First-principles data

At the revPBE level, FeSi-type chromium monosilicide shows a volume of 12.3 Å³ per atom. In experiments on it, the volume is 12.33 Å³/atom (diffraction). At the RPBE level, BaFe12O19 (space group P63/mmc) (remark: the highest of several in any direction) shows a LO phonon at Γ of 571 cm⁻¹. According to PBE+D3, LiMgVO4 (space group Cmcm) has an electronic permittivity of 3.61. According to r²SCAN+D3, neodymium ditelluride (NdTe2) (space group P4/nmm) has a lattice constant a of 4.494 Å and a lattice constant c of 9.079 Å. Measurements on it find a = 4.377, c = 9.06 Å (Cu2Sb type). At the optB88-vdW level, hafnium tin carbide MAX phase shows a volume of 17.5 Å³ per atom. According to DFT (PBE), Re2P (space group Pnma) has a bulk modulus of 299 GPa. Experimentally, it has a bulk modulus of 304 GPa (powder). According to revTPSS, silver indium ditelluride (AgInTe2) (space group I-42d) has a calculated least direct gap of 0.29 eV. In the lab, it shows a smallest direct gap of 1.12 eV (300 K, absorption). At the MS2 level, Ni2VGa (space group Fm-3m) shows a magnetic moment of 0.00 μB per atom. At the r2SCAN meta-GGA level, NaCeP2Se6 (space group P21/c) shows a magnetic moment of 0.10 μB per atom. At the rVV10 level, perovskite sodium trifluoromanganate shows a volume of 12.8 Å³ per atom. Experiment gives it a volume of 12.76 Å³/atom (diffraction). At the r2SCAN meta-GGA level, orthorhombic antimony(III) sulfide shows a volume of 26.0 Å³ per atom. In experiments on it, the volume is 24.25 Å³/atom (diffraction). At the RPBE level, scheelite-type lead(II) molybdate shows a formation energy of -1.74 eV per atom. When PbMoO4 (I41/a) is measured, the formation enthalpy is -1051.9 kJ/mol (wulfenite, 298.15 K). At the rVV10 level, alpha-nickel monosulfide shows a lattice constant a of 3.501 Å and a lattice constant c of 5.295 Å. Measurements on it find a = 3.427, c = 5.311 Å (NiAs type). At the BLYP level, Zn2Te3O8 (space group C2/c) (remark: it relaxed far from the starting structure) shows a volume of 18.1 Å³ per atom. In the lab, it shows a volume of 14.82 Å³/atom (diffraction). According to vdW-DF2, A15 Cr3Ga (space group Pm-3n) has a formation energy of 0.10 eV per atom. In the lab, it shows a formation enthalpy of -47.2 kJ/mol (powder, 298 K, direct synthesis calorimetry). According to vdW-DF2, hafnium indium carbide MAX phase has a volume of 18.8 Å³ per atom. According to DFT-LDA, CdIn2S4 (space group Fd-3m) has a formation energy of -0.65 eV per atom. According to PET-OMATPES (a learned potential that was trained on r²SCAN), at its own relaxed structure and not DFT's, CsCl-type ScAu has a volume of 19.5 Å³ per atom. As measured, ScAu (Pm-3m) has a volume of 19.14 Å³/atom (diffraction). At the DFT (PBEsol) level, β-Ti3Au (space group Pm-3n) shows a formation energy of -0.40 eV per atom. At the r2SCAN meta-GGA level, HgCl (space group I4/mmm) shows a lattice constant a of 4.526 Å and a lattice constant c of 11.025 Å. When it is measured, a = 4.485, c = 10.955 Å (303 K, X-ray powder diffraction). At the r²SCAN+D3 level, wurtzite aluminium nitride shows a calculated band gap of 4.96 eV. Experiment gives AlN (P63mc) a band gap of 6.2 eV (adamantine, 300 K). At the PBE+D3 level, spinel MnV2O4 (remark: D3 may have made this false) shows a formation energy of -2.06 eV per atom. According to DFT-LDA, skutterudite LaRu4P12 has an isotropic shear modulus of 109 GPa, an isotropic Young's modulus of 273 GPa, an isotropic Poisson's ratio of 0.255, an elastic constant C11 of 328 GPa, an elastic constant C12 of 115 GPa and an elastic constant C13 of 115 GPa. According to r2SCAN meta-GGA, C15 LuFe2 has a formation energy of -0.06 eV per atom.